crystal & symmetry & functional & bulk elastic modulus [GPa] & experimental value \\
\hline
Rh$_2$Ge & Fm$\bar{3}$m, no. 225 & PBEsol & 207 & - \\
NpWO$_6$ & P4, no. 75 & r²SCAN+U & 69 & - \\
half-Heusler TiRhBi & - & r2SCAN & 138 & - \\
Tl$_2$Ba$_2$Mg$_{11}$Sb$_2$F$_{34}$ & P$\bar{1}$, no. 2 & r2SCAN & 56 & - \\
ZrNbBi$_2$ & P4mm, no. 99 & r²SCAN+D4 & 43 & - \\
TaV$_3$O$_{10}$ & Pc, no. 7 & r²SCAN+U & 128 & - \\
BaIrAl4Si2 & P4/mmm & r2SCAN & 95 & - \\
Ca$_2$LaTaO$_6$ & P2$_1$, no. 4 & r2SCAN & 138 & - \\
ScTe & P$\bar{6}$m2, no. 187 & r²SCAN+rVV10 & 68 & - \\
TiV$_2$O$_7$ & Pbca, no. 61 & r²SCAN+U & 52 & - \\
Y$_3$Au$_3$BiSb$_3$ & R3c, no. 161 & r²SCAN+rVV10 & 88 & - \\
Ta2O3N & Pn-3m & r2SCAN & 316 & - \\
Pt$_2$TiO$_6$ & P$\bar{3}$1m, no. 162 & r²SCAN+U & 235 & - \\
PdIBr & I$\bar{4}$, no. 82 & r2SCAN & 17 & - \\
Bi$_{13}$Sb$_2$ & C2/m, no. 12 & r²SCAN+rVV10 & 35 & - \\
Mn$_3$FeNi$_6$ & Cm, no. 8 & r2SCAN & 172 & - \\
Hg$_3$WO$_4$ & C2/c, no. 15 & r²SCAN+U & 35 & - \\
Be$_2$Ge$_3$O$_8$ & P2$_1$/c, no. 14 & r2SCAN & 203 & - \\
ScW$_2$B$_6$ & R$\bar{3}$m, no. 166 & r2SCAN & 281 & - \\
Co3PtH2 & R-3m & r2SCAN & 224 & - \\
BaMgBiH & P4/nmm, no. 129 & r2SCAN & 31 & - \\
Na8SrCaFe6(PO4)8 & P-1 & r²SCAN+U & 78 & - \\
ReB2-type MnB$_2$ & P6$_3$/mmc, no. 194 & r2SCAN & 262 & MnB2 (P6/mmm): bulk modulus 169.9 GPa (powder, X-ray diffraction in a diamond anvil cell) \\
LiMg$_2$AlS$_4$ & I$\bar{4}$, no. 82 & r2SCAN & 55 & - \\
Pt4Te3Se & R3m & r²SCAN+D4 & 64 & - \\
Tl$_2$Mo$_4$O$_{13}$ & P6$_3$, no. 173 & r²SCAN+U & 28 & - \\
Rh$_5$Ir$_3$O$_{12}$ & R3, no. 146 & r2SCAN & 256 & - \\
Ca$_4$NiO$_5$ & C2/m, no. 12 & r2SCAN & 125 & - \\
Au$_6$Sn$_7$Si$_3$P$_{12}$ & Cmm2, no. 35 & r²SCAN+rVV10 & 85 & - \\
SrIn$_2$As$_2$ & P6$_3$/mmc, no. 194 & r2SCAN & 50 & - \\
LiCu$_2$Si & Fm$\bar{3}$m, no. 225 & r2SCAN & 117 & - \\
Hg$_4$ZnBr$_{10}$ & R$\bar{3}$m, no. 166 & r²SCAN+rVV10 & 22 & - \\